According to r²SCAN, B1 Co1 (Pnma) has a volume of 8 Å³/atom. As measured, B1 Co1 (Pnma) has a volume of 7.86 Å³/atom (diffraction). According to r²SCAN, C6 Hf7 O2 (P-3m1) has a volume of 13 Å³/atom. According to r²SCAN, Bi3 Fe5 O12 (Ia-3d) has a volume of 12 Å³/atom. According to r2SCAN+rVV10, In3 K3 Rh9 Sn8 (Pmm2) has a volume of 24 Å³/atom. At the r2SCAN+U level, Sr2NiIrO6 (P21/c) shows a volume of 12 Å³/atom. According to r²SCAN, Cs1 Hf4 Lu4 O16 Rb3 (C2/m) has a volume of 19 Å³/atom. According to r2SCAN+rVV10, Al1 As3 In2 (I-4m2) has a volume of 26 Å³/atom. According to r2SCAN+rVV10, Bi1 Cl3 O3 Sc2 (P31m) has a volume of 18 Å³/atom. At the r²SCAN level, ThMgAsN (P4/nmm) shows a volume of 20 Å³/atom. According to r2SCAN+D4, C1 Lu2 Y1 (P3m1) has a volume of 24 Å³/atom. At the r²SCAN level, Bi1 Mg3 N1 (P6₃/mmc) shows a volume of 18 Å³/atom. At the GGA-PBEsol level, Ba3 Be1 O5 (Pma2) shows a volume of 17 Å³/atom. According to r²SCAN, Au1 Ta3 (P4/nmm) has a volume of 18 Å³/atom. Experimentally, Au1 Ta3 (Pm-3n) has a volume of 17.78 Å³/atom (diffraction). At the r²SCAN level, Cu1 F6 V1 (P-1) shows a volume of 12 Å³/atom. At the r²SCAN level, Na2 O4 Sn1 Zn1 (Pc) shows a volume of 14 Å³/atom. At the r²SCAN level, Pd1 Si1 (I4/mmm) shows a volume of 20 Å³/atom. In experiments on Pd1 Si1 (Pnma), the volume is 14.65 Å³/atom (diffraction).